Calculated properties

vdW-DF2 run on thiospinel FeCr2S4 finished: V/N = 19 Å3/atom [experimental value: volume 17.83 Å³/atom (diffraction)]
vdW-DF3-opt2 run on KYbSiS4 (No. 4) finished: V/N = 24 Å3/atom [experimental value: volume 24.10 Å³/atom (298 K, diffraction)]
r2SCAN-L run on BSb (F-43m) finished: V/N = 18 Å3/atom
optB88-vdW run on KBO2 (No. 167) finished: V/N = 14 Å3/atom [experimental value: volume 14.37 Å³/atom (diffraction)]
r2SCAN-L run on FeB-type ZrSi finished: V/N = 18 Å3/atom [experimental value: volume 17.41 Å³/atom (diffraction)]
r2SCAN+D4 run on Gd(NO3)(OH)2 (No. 4) finished: V/N = 10 Å3/atom [experimental value: volume 10.11 Å³/atom (296 K, diffraction)]
revPBE+D3 run on alpha-AgGaO2 (R-3m) finished: V/N = 12 Å3/atom [experimental value: AgGaO2 (Pna21): volume 13.59 Å³/atom (293 K, diffraction)]
r2SCAN+D3 run on rhombohedral B4C finished: V/N = 7 Å3/atom
AM05 run on cubic TaN finished: V/N = 10 Å3/atom [experimental value: TaN (P6/mmm): volume 11.28 Å³/atom (diffraction)]
r2SCAN0 run on BaV2O5(SeO3) (Pnma) finished: V/N = 14 Å3/atom [experimental value: volume 14.02 Å³/atom (296 K, diffraction)]
r²SCAN run on ordoñezite (ZnSb2O6) finished: V/N = 11 Å3/atom [experimental value: volume 11.19 Å³/atom (diffraction)]
vdW-DF3-opt2 run on rock-salt PbS finished: V/N = 26 Å3/atom [experimental value: volume 26.15 Å³/atom (diffraction)]